Al3GaIn2N6 [P3m1], at 2.5 GPa
functional: PET-MAD-S 1.6 (machine-learned potential)
volume: 12.1 Å³/atom

InMg [P4/mmm], +2% biaxial strain in the (110) plane
functional: WC
volume: 23.2 Å³/atom
expt.: unstrained InMg (P4/mmm): volume 23.03 Å³/atom (diffraction)